First-principles data

ordered SnW0.5Mo0.5Se4 [#156], +2.25% shear strain between [0001] and [1-100] by DFT-HSE06 → theoretical energy gap 0.00 eV
TiNiGeSi [#31] by PBEsol+DMFT → theoretical energy gap 0.00 eV
Ni4Si [P4/nmm], on the lattice of Pt4Si by GAM → magnetic moment per atom 0.25 μB/atom
delafossite AgInO2, +1.2% shear strain between [11-20] and [0001] by DFT-r2SCAN → mean nearest-neighbour (NN) spacing 2.108 Å, minimum first-shell coordination distance d_min of Ag 2.082 Å, longest Ag–X distance (X = first-shell neighbor) 2.082 Å
Rb3NbO4 [#121] by DFT-HSE06 → formation energy from the elements -2.23 eV/atom
LaIr2AsSi [#107] by DFT-HSE06 → formation energy from the elements -1.06 eV/atom
Fe3As [Pm-3m] by revTPSS → magnetic moment per atom 1.95 μB/atom
Mg4Pb [#164] by MACE-MPA-0 (machine-learned potential) (remark: without LO-TO splitting) → top zone-centre optical mode 219 cm-1
CaPdSn4 [Cmcm] by GAM (remark: doubtful: it includes the strain energy of another functional's geometry) → formation energy from the elements -0.21 eV/atom
TlGaF6 [R-3], +3% biaxial strain in the (0001) plane by GLLB-SC → effective mass of electrons 0.65 m₀
Ti6RuRh [#139] by PET-OMat-S (machine-learned potential) (remark: without LO-TO splitting) → top zone-centre optical mode 271 cm-1
SnSi5N8 [F-43m] by DFT-PBEsol → theoretical minimum direct band gap 3.403 eV
LiVSe2 [#160], +1.5% biaxial strain in the (0001) plane by DFT-HSE06 → relative change in the (0001) interplanar spacing -0.745 %
RuAu5 [#12] by DFT-r2SCAN → theoretical energy gap 0.00 eV
cubic perovskite SrSiO3 by MS2 → theoretical energy gap 3.22 eV
stibnite-type Bi2S3 by HSE06+D3(BJ) → theoretical energy gap 2.04 eV [observed: band gap 1.3 eV (orthorhombic)]
Sc2ZnCoGa4 [Amm2] by PBEsol+DMFT → largest paramagnetic-state d-shell local moment at long times 0.103 μB, largest equal-time local magnetic moment of any d shell 1.397 μB, quasiparticle mass renormalization 1.103
MnHgI2 [C2/m] by DFT-r2SCAN → magnetic moment per atom 0.00 μB/atom
NbNi4Co [#216] by PET-OMat-S (machine-learned potential) (remark: without LO-TO splitting) → top zone-centre optical mode 438 cm-1
CdZn5 [#189] by RPA@r2SCAN (remark: doubtful: it includes the strain energy of another functional's geometry) → formation energy from the elements 0.04 eV/atom
RuBi4Br2 [I4/m] by r2SCAN+D3(BJ) (remark: doubtful: the cell's symmetry or starting geometry may have kept it from a lower structure) → hole conductivity effective mass (directional harmonic mean) 2.490 m₀
RuPtP [#216] by DFT-PBEsol → lowest optical phonon frequency at Γ (imaginary shown as negative) 218.1 cm-1
Mg5Sc3 [I4/mmm] by DFT-PBEsol → formation energy from the elements -0.03 eV/atom
AgCu2PTe4 [#1] by PET-OMat-S (machine-learned potential) → Voigt–Reuss–Hill shear modulus 11.11 GPa, Young's modulus (Voigt–Reuss–Hill average) 30.59 GPa, highest Γ-point phonon frequency of the simulation cell 271.7 cm-1, energy difference ΔE with respect to the I-42m ordered configuration 49.27 meV/atom, Poisson's ratio (Hill) 0.377, longitudinal wave speed cL in a polycrystal 3.097 km s⁻¹